Computed values

1. Sm-type lithium, neutral point defect V_Li (site 2 of 2), 48 atoms per supercell, pure elements as reference: PET-MAD-S 1.6 (machine-learned potential) defect formation enthalpy ΔH_f 0.58 eV
2. (101)-oriented LaMn2Si2 surface in I4/mmm, 7.4 Å thick film: PBEsol ⟨d_NN⟩ 2.437 angstrom, slab thickness between the outermost nuclei 6.080 angstrom, closest atom–atom distance 2.270 angstrom
3. Fe4Ni, (100)-cut slab, roughly 12 Å in thickness, corresponding to a {211} face of the cubic parent: PBE+rVV10L magnetization M 2.20 μB per atom
4. (001)-oriented bcc iron surface in Im-3m, 7.0 Å thick film: PBE (remark: doubtful: it includes the strain energy of another functional's geometry) surface energy 2.74 J m⁻² [expt.: Fe (Im-3m): mean surface energy 2 J/m² (rounded value)]
5. In5P3Sb2 in R3m: PET-OMat-S (machine-learned potential) heat of formation -0.13 eV atom⁻¹
6. lanthanum copper oxyselenide in P4/nmm: PBEsol calculated smallest direct gap 1.442 eV [expt.: band gap 2.82 eV]
7. (100)-oriented MnVO4 surface in Pmn21, 7.2 Å thick film: WC density of states within about 0.2 eV of the Fermi energy 0.194 states/eV per atom, degree of spin polarisation around E_F 95.16 %, maximum local spin moment 3.699 μB
8. YScInAlO6 in R3: MACE-MPA-0 (machine-learned potential) elastic tensor component C44 72.07 GPa, maximum zone-centre phonon frequency ω_max of the modelled cell 608.0 cm-1, energy relative to the composition-weighted average of Sc2InAlO6 and Y2InAlO6 in their R3 forms 19.72 meV per atom, VRH Poisson's ratio 0.312, isotropic aggregate V_P 7.211 km s⁻¹, transverse acoustic velocity v_T in polycrystalline form 3.770 km s⁻¹
9. (100)-oriented Co2Al3 surface in C2/m, 14.8 Å thick film: PBEsol (remark: doubtful: the cells may differ in a second way, such as a distortion that only some of them made, so their differences needn't come from the stated change) density of states within about 0.2 eV of the Fermi energy 0.560 states/eV per atom
10. CoCuAl in F-43m: PBE a 5.554 angstrom, density 5.793 g/cm^3, ⟨d_NN⟩ 2.405 angstrom, closest atom–atom distance 2.405 angstrom
11. NiSnO2Cl2 in Pmm2, neutral point defect V_Cl (next to 2 Ni), 24 atoms/cell: vdW-DF-cx total magnetization of the cell 7.074 μB, maximum local spin moment 1.501 μB
12. palladium silicide in Fm-3m, point defect Au_Pd, sublattice concentration 1/16: PBEsol substitution energy E_sub 1.12 eV